First-principles data

Compound	Symmetry	Case	Method	Remark	Result	experiment
Sn₂Al₂FeMn	P4̄m2	-3.6% biaxial strain in the (001) plane, other dimensions held	DFT-PBEsol	-	N(E) within ~0.2 eV of E_F 0.669 states/eV per atom; spin polarization near E_F -54.52 %; maximum spin magnetic moment on a single atom 1.877 μ_B; energy relative to the unstrained structure 40.18 meV/atom; avg. in-plane stress (+ = tension) -11.61 GPa	-
Ga₃GdO₆	C2/m	-	MACE-MPA-0 (machine-learned potential)	-	bulk elastic modulus 116 GPa	-
strontium hydride iodide (SrHI)	P4/nmm	-	PBE+D3(BJ)	doubtful	lattice constant c 8.156 angstrom	a = 4.362, c = 8.433 Å (PbFCl type)
Ruddlesden-Popper Sr2TiO4	I4/mmm	-	PET-OMat-S (machine-learned potential)	-	atomic volume 13.9 A^3/atom	volume 13.58 Å³/atom (diffraction)
lanthanum yttriate (LaYO₃)	P3m1	+1.2% uniaxial strain along [1-100]	SevenNet-0 (machine-learned potential)	-	atomic volume 15.3 A^3/atom	-
SrSbSe₂Br	-	ultrathin sheet	DFT-PBE	-	N(E) within ~0.2 eV of E_F 0.361 states/eV per atom	-
SnGe	P6₃mc	at 4.5 GPa	MACE-MPA-0 (machine-learned potential)	-	enthalpy difference with respect to the zincblende (ZB) structure -5.82 meV/atom	-
Th2InH4	I4/mcm	-	DFT-PBEsol	-	lowest zone-center optical phonon frequency (negative if imaginary) 32.84 cm-1	-
Cr₃V₄NaO₁₂	P1	-	PBE+U	-	maximum spin magnetic moment on a single atom 3.680 μ_B	-
cadmium aluminum oxide (CdAl₂O₄)	Pnma	-	DFT-PBE	-	crystal density 5.021 g cm⁻³; ⟨d_NN⟩ 1.847 angstrom; lattice constant a 9.196 angstrom; lattice parameter b 6.391 angstrom; lattice constant c 5.185 angstrom; ⟨d⟩ from the Cd site to its 4 NNs 2.229 angstrom	-
Ga₂InAl₅Sb₂As₆	Pm	+2% uniaxial strain along [010]	DFT-PBE	-	electron effective mass m* 0.07 m_0	-
Cd₂BVO₆	R3	-	DFT-PBEsol	-	calculated lowest direct band-gap energy E_dir 2.555 eV	-
AlB5N6	P-6m2	at 0.5 GPa	PBE+D3(BJ)	-	calculated lowest direct band-gap energy E_dir 3.665 eV	-
VNbC	P3m1	-	DFT-PBE	-	ΔE_f -0.48 eV/atom	-
Bi₂Te₂Se	-	ultrathin sheet, +1% biaxial strain in its plane	DFT-PBEsol	-	lowest zone-center optical phonon frequency (negative if imaginary) 36.48 cm-1	-
pyrite-type CdSe₂	-	-	DFT-PBEsol	-	crystal density 6.201 g cm⁻³; ⟨d_NN⟩ 2.519 angstrom; lattice constant a 6.616 angstrom; average Se-site bond length (first coordination sphere) 2.381 angstrom	a = 6.615 Å
RbPb2PBr2	P-6m2	-	DFT-PBE	-	bulk elastic modulus 27 GPa	-
TiMoTe4	Pmn21	-	rev-vdW-DF2	-	N(E) within ~0.4 eV of E_F 0.664 states/eV per atom	-
AlInYN₃	P3̄m1	P-3m1 order with 33% unlike pairs	DFT-PBEsol	-	hole effective mass (harmonic mean over directions) 0.621 m_0	-
TaHf₂C₃	C2/m	C2/m order with 44% unlike pairs	DFT-PBEsol	-	calculated energy gap 0.00 eV	-
ZnPdBaAs₂	C2/m	-	DFT-PBE	-	smallest first-neighbour distance of arsenic 2.550 angstrom; longest As bond length in the first coordination shell 2.631 angstrom	-
α-elemental tin	Fd3̄m	-	DFT (LDA)	-	bulk elastic modulus 46 GPa	bulk modulus 43 GPa (diamond cubic (alpha))
α-beryllium dichloride	Ibam	-1% biaxial strain in the (100) plane	hybrid DFT (HSE06)	-	calculated lowest direct band-gap energy E_dir 8.084 eV	-
γ-titanium monoaluminide	P4/mmm	-	DFT (r2SCAN)	-	lowest zone-center optical phonon frequency (negative if imaginary) 279.5 cm-1	-